Calculated properties

| Compound | Space group | System | Method | Remark | Result | expt. |
|---|---|---|---|---|---|---|
| LuAuSn | P6_3mc | at a pressure of 4.5 GPa | TPSS | - | density of states at the Fermi level 0.155 states/eV per atom | - |
| Lu2CoZrO6 | Fm-3m | - | MACE-MPA-0 (machine-learned potential) | without LO-TO splitting | highest zone-center phonon 847 cm-1 | - |
| Pb2Sn2N3F3 | Pmmm | - | PBE | - | lowest optical phonon at the zone centre (negative if imaginary) -241.7 cm⁻¹ | - |
| GaScN2 | C2/m | - | PET-OMAD-S (machine-learned potential) | - | volume 10 Å³/atom | - |
| MgO | P4_2/mnm | - | WC | - | volume 13 Å³/atom | MgO (Fm-3m): volume = 9.31 Å³/atom (296 K, diffraction) |
| Pt2BeGe | Fm-3m | - | optB88-vdW | - | calculated band gap 0.0 eV | - |
| L10 CoPt | P4/mmm | - | MS2 | doubtful: it includes the strain energy of another functional's geometry | formation energy -0.2 eV/atom | - |
| Cu2GaAlO4 | Pnnm | (001)-plane biaxial strain: -1.5% | CHGNet 0.3.0 (machine-learned potential) | - | energy relative to the unstrained cell 5.264 meV/atom; mean in-plane stress, positive in tension -5.512 GPa | - |
| HfSnO4 | R-3m | - | PBEsol | - | volume 11 Å³/atom | - |
| alpha-quartz SiO2 | P3221 | - | PBEsol | - | energy relative to the P212121 structure 1.43 meV/atom | - |
| Pb2F2ClBr | P4mm | -3% [100] uniaxial strain | r²SCAN | doubtful | hole mass (harmonic mean over directions) 1.737 m_e | - |
| Pb2CdSeTe2 | I4mm | (001)-plane biaxial strain: +3% | PET-MAD-S 1.6 (machine-learned potential) | - | volume 32 Å³/atom | - |
| hexagonal MoP | - | (0001)-plane biaxial strain: +1% | PBEsol | - | volume 14 Å³/atom | unstrained MoP (P-6m2): volume = 14.35 Å³/atom (diffraction) |
| NaLaZr2O6 | Fm-3m | - | revPBE | - | calculated band gap 2.4 eV | - |
| NbMo | Cmm2 | (001)-plane biaxial strain: -0.5% | LAK | - | density of states within about 0.2 eV of the Fermi level 0.659 states/eV per atom | - |
| ZnIn2Se2Te2 | C2 | - | r²SCAN | - | calculated smallest direct gap 1.082 eV | - |